Experiment gives BN (F-43m) at ambient pressure a volume of 5.91 Å³/atom (diffraction). According to DFT (PBEsol), c-BN (at 2 GPa) has an atomic volume of 5.8 Å^3/atom.
At the PW91 level, Nb2CSn MAX phase in P63/mmc shows an atomic volume of 16.2 Å^3/atom.
Experimentally, SnSe (Fm-3m) has a volume of 27.27 Å³/atom (diffraction). At the r2SCAN+rVV10 level, rock-salt SnSe in Fm-3m shows an atomic volume of 26.6 Å^3/atom.
According to EAM (force field), TiW7 in Im-3m has an atomic volume of 16.0 Å^3/atom.
When unstrained WC (P-6m2) is measured, the volume is 10.38 Å³/atom (diffraction). At the SevenNet-0 (machine-learned potential) level, hexagonal WC (+3% biaxial strain in the (0001) plane) shows an atomic volume of 11.0 Å^3/atom.
According to r2SCAN meta-GGA, trigonal CdHgSe2 in P3m1 has an atomic volume of 29.3 Å^3/atom.
At the DFT (PBE) level, ScAl2N3 in P3m1 (+2% uniaxial strain along [0001]) shows an atomic volume of 12.1 Å^3/atom.
According to DFT-LDA, HgZnS2 in R3m has an atomic volume of 21.4 Å^3/atom.
At the DFT-LDA level, rhombohedral Zn2STe in R3m shows an atomic volume of 23.2 Å^3/atom.
According to SevenNet-l3i5 (machine-learned potential), rhombohedral Mg3S2 in R32 has an atomic volume of 21.8 Å^3/atom.
When MoP (P-6m2) at ambient pressure is measured, the volume is 14.35 Å³/atom (diffraction). According to r2SCAN meta-GGA, hexagonal MoP (at 2 GPa) has an atomic volume of 14.3 Å^3/atom.
At the PET-OMAD-S (machine-learned potential) level, trigonal TiGe in P-3m1 shows an atomic volume of 16.7 Å^3/atom.